compound & space group & case & functional & remark & net magnetic moment [μB/atom] & measured \\
\hline
TiTe3 (titanium tritelluride) & P4/mmm, tetragonal & under biaxial strain of +2% in the (110) plane, other dimensions fixed & vdW-DF2 & - & 0.48 & - \\
Heusler MnCo2Sn & - & under biaxial strain of +0.5% in the (111) plane & HSE06 hybrid DFT & - & 1.54 & unstrained MnCo2Sn (Fm-3m): saturation moment per atom = 1.27 μB (saturation magnetisation) \\
Sc2NiAlO6 & R3, rhombohedral & - & DFT (PBEsol) & - & 0.10 & - \\
YMn3In9 & C2/m, monoclinic & - & HISS & - & 0.87 & - \\
Fe7InAl4 & P-3m1, trigonal & - & r2SCAN meta-GGA & - & 1.43 & - \\
Fe4CoGa5 & P4/mmm & - & DFT (PBEsol) & - & 0.25 & - \\
FeCoMn4 & P21/m, monoclinic & cell parameters taken from FeCoNi4 & HSE06 hybrid DFT & - & 3.16 & - \\
VPtAl & P63/mmc, hexagonal & alternating spin-up and spin-down (0001) planes & PBEsol+SOC & doubtful & 0.00 & - \\
Co2Pt7 & P-31m & - & DFT (PBEsol) & - & 0.67 & - \\
Mo2VSe6 & C2/m, monoclinic & - & MGGAC & - & 0.09 & - \\
MnS2 (manganese disulfide) & P63mc, hexagonal & up-up-down-down spin configuration & MS-PBEl & - & 0.00 & - \\
NbIr2Fe & Cmcm & - & DFT (PBEsol) & - & 0.17 & - \\
Cu3Rh2PtNi2 & Cm, monoclinic & - & HSEsol & - & 0.51 & - \\
MnF3 (manganese trifluoride) & C2/c, monoclinic & up-up-down-down spin configuration & WC & - & 0.00 & - \\
Fe2Cu3Ge & P63/mmc, hexagonal & - & OFR2 & - & 0.88 & - \\
cubic Laves phase EuRh2 & - & under biaxial strain of -1.2% in the (001) plane & PBEsol+SOC & - & 2.09 & - \\
Mg2GdAg & I4/mmm, tetragonal & under 4.5 GPa pressure & r2SCAN meta-GGA & - & 0.00 & - \\
AuNiPd2 & P3m1 & - & DFT (PBEsol) & - & 0.30 & - \\
Co5Al4Pb & P4/mmm, tetragonal & - & DFT (PBEsol) & - & 0.03 & - \\
IrNi11 & P-62m, hexagonal & - & r2SCAN meta-GGA & - & 0.71 & - \\
Sc6MnTeSe & P-62m, hexagonal & - & DFT (PBEsol) & - & 0.03 & - \\
MnTe (manganese(II) telluride) & F-43m, cubic & - & MS-PBEl & - & 2.50 & - \\
TiMnFe2Ir2Al2 & I-4 & - & rMS-RPBEl & - & 0.39 & - \\
MnAgCuAl & F-43m & - & mBEEF & - & 0.98 & - \\